Formula  Symmetry  Case  Method  Remark  Result  experiment
CaZn₂P₂  P-3m1, No. 164  -  r²SCAN  -  lowest energy change on exchanging the positions of two dissimilar atoms 3.11 eV  -
Ba₂ZrS₄  Pnma, No. 62  treated as non-magnetic  r2SCANh  -  mean atomic volume 30 Å3/atom  -
langasite-type La₃Ga₅SnO₁₄  -  -  HSE06  -  calculated E_gap 5.2 eV  band gap = 4.6 eV (langasite family)
Bi₈Te₃  R-3m, No. 166  -  r2SCAN+D4  -  net magnetic moment μ 0.0 μB/atom  -
Y2SbSe  Pmmn  -  r2SCAN+rVV10  -  mean atomic volume 27 Å3/atom  -
tetragonal WSi₂  -  -  r2SCAN+rVV10  -  mean atomic volume 13 Å3/atom  volume = 13.48 Å³/atom (diffraction)
zinc-blende MgSe  F-43m, No. 216  Ga incorporated on the Mg sublattice (Ga(Mg))  the study of a defect (r2SCAN+rVV10, against HSE06's band edges, with one trapped carrier's self-interaction removed)  -  defect formation energy E_f (E_F at midgap, most favorable chemical potentials) 0.14 eV  -
C₆H₆O₈N₄F₄ (10-1)  P2₁/c, No. 14  -  r2SCAN+rVV10  -  surface energy γ 0.2 J/m^2  -
ZrAu3  Pmmn  (100) surface  PBEsol  -  surface energy γ 1.5 J/m^2  -
Pd  -  -  r²SCAN  -  maximum local magnetic moment 0.44 μB; saturation magnetization 0.32 T; Fermi-level spin polarization magnitude 79 %; energy gain of the FM state over the most stable alternative spin configuration 11.7 meV per magnetic atom  -
La₂Pt₃GaSi₄ (112)  P-4m2, No. 115  -  r²SCAN  -  electron work function 4.0 eV  -
Y₂Ga₃Al₃(BO₃)₈  P1, No. 1  -  HSE06  -  calculated E_gap 7.1 eV  -
HoCoGe  Pnma  -  r²SCAN  -  ΔE_f -0.7 eV per atom  -
Sc₄AsTe₃  P6₃/mmc, No. 194  -  r2SCAN+rVV10  -  weighted surface energy of the Wulff shape 0.963 J/m^2; percentage area of the main crystallographic form in the equilibrium habit 46 %; flatness of the crystal's equilibrium form 1; elongation of the Wulff shape 1.21; equilibrium morphology sphericity 0.93; formation energy of a 5-nanometer particle -1.278 eV per atom  -
Cu2PS4  I-4  (103) surface  the study of adsorption in HSE06+D4 (starting from r2SCAN's structures)  -  ΔE_ads of S (HSE06-D4) -0.46 eV  -
Li₃PS₄  I-42m, No. 121  -  r²SCAN  -  ΔE_f -1.1 eV per atom  -
wurtzite AlN  P63mc  put: acceptor, on: cation, density: 19, kelvin: 700, level: hse06  the equilibrium of acceptors and holes (r2SCAN, with HSE06's dopant levels and band edges)  -  log10 of the free hole concentration in cm⁻³ at 700 K 9.4; Fermi level relative to the VBM at 700 K 1.51 eV  -
Bi₂₅GaO₃₉ (01-1)  P1, No. 1  -  r²SCAN  -  surface energy γ 0.6 J/m^2  -
As₄Se₃  Pnma, No. 62  Ga incorporated on the As sublattice (Ga(As))  the study of a defect (r2SCAN+rVV10, against HSE06's band edges)  -  defect formation energy E_f (E_F at midgap, most favorable chemical potentials) 1.38 eV  -
InCrO₃  R3c, No. 161  -  r2SCAN+rVV10  -  net magnetic moment μ 0.0 μB/atom  -
La₂Sc₂O  P4/mmm, No. 123  -  r²SCAN  -  net magnetic moment μ 0.0 μB/atom  -
HfIr₂  Cmmm, No. 65  -  PBEsol  -  net magnetic moment μ 0.0 μB/atom  -
Be₁₆SnGe₁₅As₃₂  P-4, No. 81  -  r2SCANh  -  net magnetic moment μ 0.0 μB/atom  -
Ca₂Au₃  Immm, No. 71  -  r²SCAN  -  bulk elastic modulus 69 GPa  -
Sr₂HfS₄  Pbam, No. 55  -  r2SCANh  -  mean atomic volume 25 Å3/atom  -
Ba₃La₄O₉  R3, No. 146  -  HSE06  -  static k value 30  -
MgHgTe₂  I-42d, No. 122  -  r²SCAN  -  mean atomic volume 35 Å3/atom  -
Ti4N3  R-3m  (10-17) surface  r²SCAN  -  surface energy γ 1.7 J/m^2  -
monoclinic NaSbS₂  -  -  r²SCAN  no self-trapped carrier was found  hole self-trapping energy 0.00 eV  -
ScZr3N4  Pm-3m  (100) surface  r²SCAN  -  surface energy γ 1.5 J/m^2  -
HfZr3O  R3  -  r2SCAN+rVV10  -  ΔE_f -1.2 eV per atom  -
ScHf₃N  Pm-3m, No. 221  -  r²SCAN  -  mean atomic volume 18 Å3/atom  -